DFT results

| compound | space group | case | functional | remark | result | lab value |
|---|---|---|---|---|---|---|
| Mn2Fe3Al | P4/mmm | cell parameters taken from Ti2Fe3Al | DFT-PBEsol | - | magnetic moment per atom 0.9 μB/atom | - |
| CoPt2Cu3 | Pmmm | - | DFT (LDA) | - | magnetic moment per atom 0.4 μB/atom | - |
| C4H5N3O2 | P1 | - | rVV10 | - | calculated minimum direct band gap 2.012 eV | - |
| Na3MnCl5 | I4/mcm | - | DFT (r2SCAN) | - | magnetic moment per atom 0.6 μB/atom | - |
| orthorhombic URe2 | - | +3% (001) biaxial strain, out-of-plane dimension fixed | MACE-MPA-0 (machine-learned potential) | - | E_strain 49.45 meV per atom; mean biaxial stress (tension positive) 13.44 GPa | - |
| C4H4GaI3N2 | P-1 | -1.2% biaxial strain in the (010) plane | rVV10 | - | V/N 19 A^3/atom | unstrained C4H4GaI3N2 (P-1): volume = 19.56 Å³/atom (123 K, diffraction) |
| K2CoTe2 | Ibam | ferromagnetic | BLYP | - | magnetic moment per atom 0.6 μB/atom | - |
| Cu3In2Bi | Amm2 | - | DFT (r2SCAN) | - | ρ 8.860 g/cm^3; mean distance to the closest neighbouring atom 2.643 angstrom; a-axis length 4.238 angstrom; cell length b 4.238 angstrom; c 13.13 angstrom; ⟨dNN⟩ (Bi site, 12-fold coordination) 3.146 angstrom | - |
| LuScCu2O2Se2 | P4mm | -4.5% axial strain in the [110] direction | LDA+U | - | effective mass of electrons 1.00 m_0 | - |
| Sn3SiC | Ima2 | - | DFT (LDA) | - | N(E) within ~0.2 eV of EF 0.346 states/eV per atom | - |
| CO2 | Pbcn | - | B1WC | - | calculated energy gap 8.3 eV | - |
| CO | Pnma | P = 0.5 GPa | r2SCAN+D3(BJ) | - | E_onset (α = 10 μm⁻¹) 6.095 eV; reflectance at 589 nm 3.687 %; index of refraction at 589 nm 1.475; k at 589 nm 0.000; index of refraction at 193 nm 1.881; k at 193 nm 0.312 | CO (P213): refractive index = 1.3 (film, at 632.8 nm, 20 K, laser interferometry) |
| Cu2ZnGeSe4 | Pmn21 | +1.6% biaxial strain in the (100) plane | PET-OMAD-S (machine-learned potential) | - | V/N 22 A^3/atom | unstrained Cu2ZnGeSe4 (I-42m): volume = 21.73 Å³/atom (diffraction) |
| Mg3Hg2S5 | I-4m2 | cell parameters taken from Mg3Hg2Se5 | DFT-PBEsol | - | elastic constant C13 21.44 GPa; elastic constant C33 43.59 GPa; elastic constant C44 25.61 GPa; Poisson's ratio (Voigt–Reuss–Hill average) 0.233; polycrystalline longitudinal elastic wave velocity vl 3.782 km/s; transverse elastic wave velocity in the polycrystal 2.231 km/s | - |
| B4P3As | Amm2 | - | SevenNet-l3i5 (machine-learned potential) | without LO-TO splitting | maximum zone-center phonon frequency (no LO-TO splitting) 681 cm-1 | - |
| Ti3Ga4 | Immm | - | SevenNet-l3i5 (machine-learned potential) | - | enthalpy of formation -0.4 eV atom⁻¹ | - |
| CaAg2S2 | I41/amd | - | SevenNet-0 (machine-learned potential) | - | V/N 22 A^3/atom | - |
| Ti3Mo4 | I4/mmm | on the lattice of V3Mo4 | r2SCAN-L | - | N(E) within ~0.2 eV of EF 1.275 states/eV per atom | - |
| Hf4AgIn3 | I4/mmm | - | DFT-PBEsol | - | V/N 20 A^3/atom | - |
| SrFe2HfO6 | P-6m2 | - | PBEsol+DMFT | - | max. long-lived d moment (PM state) 4.828 Bohr magnetons; max. d-shell μ_inst 4.845 Bohr magnetons | - |
| Ir2Tl5 | C2/c | - | HSE12s | - | V/N 23 A^3/atom | - |
| Ga2Te5 | I4/m | +3% uniaxial deformation along [100], cell otherwise fixed | hybrid DFT (HSE06) | - | effective mass of electrons 0.21 m_0 | - |
| RuRh2In3 | I4/mmm | I4/mmm order with 67% unlike pairs | PET-MAD-S 1.6 (machine-learned potential) | - | shear modulus (VRH average) 73.77 GPa; isotropic Young's modulus in the Voigt–Reuss–Hill (VRH) scheme 189.8 GPa; maximum zone-centre vibrational frequency of the computational cell 210.2 cm-1; total energy with respect to the P4/mmm-ordered phase -14.61 meV per atom; Poisson's ratio (Voigt–Reuss–Hill average) 0.286; polycrystalline longitudinal elastic wave velocity vl 4.744 km/s | - |
| GeSi7 | Cm | +0.8% equibiaxial strain in (010) | GFN1-xTB (tight binding) | - | calculated minimum direct band gap 0.703 eV | - |
| Si2CN4 | Aea2 | +0.5% uniaxial strain along [010] | DFT (r2SCAN) | - | V/N 13 A^3/atom | - |
| BaNaSeF | P4/nmm | - | DFT-PBEsol | - | effective mass of electrons 0.31 m_0 | - |
| BaSr3O3 | Ima2 | - | vdW-DF3-opt2 | doubtful | reciprocal of the direction-averaged inverse hole effective mass 1.035 m_0 | - |
| CrTiH5 | Immm | - | hybrid DFT (HSE06) | - | calculated energy gap 0.0 eV | - |
| H5NCl2 | Imm2 | [010]–[001] shear strain: +3.6% | DFT (LDA) | - | effective mass of electrons 0.44 m_0 | - |
| 2H-CuAlO2 | - | +1.5% equibiaxial strain in (10-10) | hybrid DFT (HSE06) | - | calculated energy gap 3.3 eV | - |
| NbSn2S3Se3 | R3 | P = 6 GPa | rev-vdW-DF2 | - | reflectance at 589 nm 38.36 %; index of refraction at 589 nm 3.233; k at 589 nm 1.750; index of refraction at 193 nm 1.536; k at 193 nm 2.428 | - |
| Li3N | P6/mmm | -2.4% biaxial strain in the (0001) plane | DFT-PBEsol | - | a-axis length 3.523 angstrom; c 3.858 angstrom; ρ 1.395 g/cm^3; mean distance to the closest neighbouring atom 1.981 angstrom; distance from nitrogen to the closest atom in its first coordination shell 1.929 angstrom; longest N bond length in the first coordination shell 2.034 angstrom | unstrained Li3N (P6/mmm): density = 1.27 g/cm³; unstrained Li3N (hexagonal, P6/mmm): a = 3.652, c = 3.866 Å |